Calculated properties

VO2 (space group Fm-3m), at 6 GPa; DFT-PBEsol; V/N: 8 A^3/atom [experiment: VO2 (P21/c) at ambient pressure: volume = 9.84 Å³/atom (diffraction)]
SrSnPCl (space group R3m); PET-OMat-S (machine-learned potential) (remark: doubtful: it relaxed to a cell whose proportions differ from the given one's by over 8%; without LO-TO splitting); ω_max(Γ): 273 cm⁻¹
θ-CuGa2 (space group P4/mmm), +4.5% biaxial strain in the (001) plane, other dimensions held; DFT (LDA); mean nearest-neighbour (NN) spacing: 2.552 angstrom; shortest Ga–X distance (X in the first shell): 2.534 angstrom; d_max from Ga to its first coordination shell: 2.915 angstrom
MgZnW2O8 (space group P2); HSE06@PBE; calculated min. direct gap: 5.023 eV
Ti3Nb3C4 (space group P-3m1), at 10 GPa; TPSS; density of states within about 0.2 eV of the Fermi energy: 0.407 states/eV per atom
TiTaO4 (space group P-4m2), at 4 GPa; PET-OMat-S (machine-learned potential); V/N: 10 A^3/atom
Hf2Ga6C (space group Fm-3m); r2SCAN+SOC; density of states within about 0.2 eV of the Fermi energy: 0.578 states/eV per atom
Te (space group Pm-3m); DFT-PBE; density of states within about 0.2 eV of the Fermi energy: 0.572 states/eV per atom; avg. Fermi velocity vF: 15.57 10⁵ m/s
Ga3AlP4 (space group P3m1), -1% uniaxial strain along [0001]; WC; me*: 0.17 m0
SbSBr (space group Pnma), -1.2% biaxial strain in the (100) plane; PBE0@PBE; calculated band-gap energy: 3.0 eV [experiment: unstrained SbSBr (Pnma): band gap = 2.2 eV]
MgLa2O4 (space group I4/mmm); AM05; V/N: 13 A^3/atom
ReMoO5 (space group Cc); DFT-PBE; unit-cell parameter a: 12.72 angstrom; b-axis lattice constant: 4.855 angstrom; c: 5.439 angstrom; density: 7.304 g/cm3; mean nearest-neighbour (NN) spacing: 1.887 angstrom; angle between the a and c axes of the conventional cell: 101.4 deg
Ag2Sn3 (space group P-3m1), -3% uniaxial strain along [11-20]; PET-OMat-S (machine-learned potential) (remark: doubtful: it relaxed to a cell whose proportions differ from the given one's by over 8%); V/N: 25 A^3/atom
HfSSe (space group P3m1); PBE+D3(BJ); GH: 27.55 GPa; VRH Young's modulus: 66.71 GPa; second-order elastic constant C11: 133.3 GPa; second-order elastic constant C12: 25.66 GPa; second-order elastic constant C13: 8.72 GPa
ideal β-cristobalite SiO2, -2.4% uniaxial strain along [111]; DFT-PBEsol; lowest zone-centre optic mode frequency (negative when imaginary): -121.6 cm⁻¹
HfZrSi2O8 (space group I-4m2), at 20 GPa; DFT-PBEsol; relative volume change: -7.208 %
Ni2PAsSe6 (space group Cm); DFT (LDA); formation enthalpy: -0.1 eV/atom
β-Si3N4; PBE+D3(BJ); calculated min. direct gap: 4.441 eV [experiment: Si3N4 (c (cubic), Fd-3m): band gap = 4.8 eV]
GaSbSTe2 (space group R3m); PBE+D3(BJ); V/N: 26 A^3/atom
Cu4Al3 (space group C2/m); DFT (r2SCAN); unit-cell parameter a: 8.490 angstrom; b-axis lattice constant: 2.740 angstrom; c: 7.722 angstrom; density: 6.207 g/cm3; mean nearest-neighbour (NN) spacing: 2.537 angstrom; angle between the a and c axes of the conventional cell: 93.43 deg [experiment: Cu4Al3 (ζ): density = 5.6 g/cm³]
Zr7P4O8 (space group P-1), +1.5% uniaxial strain along [010]; DFT-PBEsol; elastic strain energy: 1.004 meV/atom; uniaxial stress σ (positive in tension): 1.479 GPa
Cd3Sn5O8 (space group Fmm2); vdW-DF-C09; density of states within about 0.4 eV of the Fermi energy: 0.136 states/eV per atom
LuTaO4 (space group P-4m2); DFT-PBEsol (remark: doubtful); me*: 0.62 m0
GaIn3O6 (space group Cm), +2.4% biaxial strain in the (001) plane; DFT (LDA) (remark: doubtful); orientationally averaged effective hole mass (harmonic average): 1.948 m0